First-principles data

According to LDA, NaReO4(001) surface (I41/a, tetragonal) (11.5 Å thick film) has an electron affinity of 4.9 eV. At the r2SCAN level, Cr substituting for vanadium (Cr_{V}) in VCo3 (Pm-3m, cubic) (1/8 substitution) shows a density of states within about 0.4 eV of the Fermi level of 0.824 states/eV per atom. According to HISS, KTaO3 (R-3) has a calculated smallest direct gap of 7.186 eV. In the lab, KTaO3 (Pm-3m) shows a smallest direct gap of 4.35 eV (single crystal, spectroscopic ellipsometry). At the HSE06 level, ordered Mg0.25Cd0.5Zn0.25Se (P3m1, trigonal) shows a formation energy of -0.9 eV per atom. At the PBEsol level, Zr5Ti4Ir4(110) surface (I4/m, tetragonal) (22.4 Å thick film) shows a density of states within about 0.2 eV of the Fermi level of 1.056 states/eV per atom. At the BEEF-vdW level, La3Ni3Ge2(001) surface (Cmcm, orthorhombic) (7.9 Å thick film) shows a density of states within about 0.2 eV of the Fermi level of 0.974 states/eV per atom. At the r2SCAN level, HgGaSbTe(11-20) surface (R3m, rhombohedral) (8.9 Å thick film) shows a calculated smallest direct gap of 1.159 eV. At the M06-SX level, neutral Nb on the Ta site (Nb_{Ta}) (site 2 of 2) in Ta2Nb3VC3 (P3m1, trigonal) (simulation box of 36 atoms) shows a density of states within about 0.4 eV of the Fermi level of 0.222 states/eV per atom. At the PBEsol level, a neutral Cl vacancy (site 2 of 2) in AgCuTl2Cl6 (I4/mmm) (30-atom cell, from the pure elements) (remark: doubtful: the cell's symmetry or starting geometry may have kept it from a lower structure) shows a formation energy of 1.0 eV. At the r2SCAN+SOC level, the (100) surface of InBiS2 (P21/m) (12.5 Å film) shows a density of states within about 0.2 eV of the Fermi level of 0.182 states/eV per atom. According to PBEsol, a (0001) film of Y4Ru2Ag (about 8 Å thick (on the ordered crystal's own axes), with La for the outermost Y) has a mean distance to the nearest neighbour of 2.972 Å, a height between the outermost atoms of 6.310 Å and a distance from a replaced site to the nearest atom of the rest of the film of 3.051 Å. At the mBEEF level, a film, in (001) orientation, of Sc3Se (~8 Å thick, outermost Sc replaced by In) shows a work function of 4.0 eV. According to vdW-DF3-opt2, Pb substituting for Bi (PbBi) in Y4GeBiSe2 (P2/m, monoclinic) (1/4 substitution) has a density of states within about 0.4 eV of the Fermi level of 0.270 states/eV per atom. At the r2SCAN level, TaAs2(010) surface (C2/m, monoclinic) (10.1 Å thick film) shows a work function of 4.6 eV. According to HSE06, ordered LiTe0.5S1.5(010) surface (P21/c, monoclinic) (17.0 Å thick film) has an ionization energy of 6.9 eV. According to HSE06, the (010) surface of CsKC2 (Pnma) (11.7 Å film) has a surface energy of 0.2 J/m². According to r2SCAN+rVV10, a freestanding sheet of NbSe2IBr (P-1, triclinic) (2L) has an ionization energy of 5.4 eV. At the vdW-DF3-opt1 level, the neutral O interstitial (O_{i}) in TiCu2Ge (P4/mmm, tetragonal) (simulation box of 32 atoms) shows a density of states within about 0.4 eV of the Fermi level of 0.472 states/eV per atom. At the r2SCAN+SOC level, ZrGa2Al3 (C2/c) shows a density of states within about 0.4 eV of the Fermi level of 0.323 states/eV per atom. According to HSE06, TaGa2Al(100) surface (I4/mmm, tetragonal) (11.4 Å thick film) has a calculated band gap of 0.0 eV. At the PET-MAD-S 1.6 (machine-learned potential) level, RbKMgH4(100) surface (I4mm, tetragonal) (6.1 Å thick film) shows a surface energy of 0.4 J/m². At the HISS level, Ti5WZn2(100) surface (I4/mmm, tetragonal) (6.8 Å thick film) shows a work function of 4.5 eV. At the r2SCAN level, the (11-20) surface of ZnMoN2 (P63mc) (5.8 Å film) shows an electron affinity of 3.7 eV. At the WC level, CaMgZn2Se4 (Amm2) shows a formation energy of -1.0 eV per atom.